Simulation summary

Crystal; Space group; Case; observed; Functional; Remark; Highest phonon wavenumber at q = 0 (without LO–TO splitting) [1/cm]
MgCd2HgS4; Pm; -1.2% uniaxial strain along [001]; -; PBEsol; without LO-TO splitting; 338
Hf2GaSb3; P-4m2; -; -; r2SCAN; without LO-TO splitting; 194
Ti₃NiPd₂Ge₃; Amm2; uniaxially strained by +4.5% along [100]; -; MACE-MPA-0 (machine-learned potential); without LO-TO splitting; 259
Al₂SeSBr₂; P1̄; with the lattice vectors of Al₂SeSCl₂; -; HSE06+D3; without LO-TO splitting; 506
Co₃Si; Pm3̄m; -; -; PBEsol; without LO-TO splitting; 351
SnGe₅; Imm2; biaxially strained by +1.5% in the (010) plane; -; PBEsol; without LO-TO splitting; 268
Pb₄SSe₂Te; P4/mmm; biaxially strained by +0.5% in the (001) plane; -; GFN1-xTB (tight binding); without LO-TO splitting; 245
TaGe; I41md; on the lattice of TaP; -; SevenNet-l3i5 (machine-learned potential); without LO-TO splitting; 291
Rb₃Al₂GaBi₃H₃; R3; uniaxially strained by +1% along [11̄00]; -; PBEsol; without LO-TO splitting; 1553
xenon difluoride (XeF₂); I4/mmm; -; -; r2SCAN+D3(BJ); without LO-TO splitting; 489
zincblende indium phosphide; F4̄3m; (110) in-plane biaxial strain of +2%, no out-of-plane cell relaxation; unstrained InP (zincblende, F-43m): highest zone-centre phonon = 308.2 cm⁻¹ (4.2 K, quoted from earlier work); HSE06; without LO-TO splitting; 287
LiCu₃TiTe₄; P4̄3m; -; -; WC; without LO-TO splitting; 343
MnPd₂PtO₆; Cmmm; biaxially strained by -0.75% in the (001) plane; -; PBEsol; without LO-TO splitting; 728
Ga₂TeS; P6₃mc; biaxially strained by +1.6% in the (0001) plane; -; rVV10; without LO-TO splitting; 276
Cd₂Mg₂SeS₃; C2; -; -; PET-MAD-S 1.6 (machine-learned potential); without LO-TO splitting; 350
In₂Al₂N₃As; Cmm2; -; -; HSE06; without LO-TO splitting; 616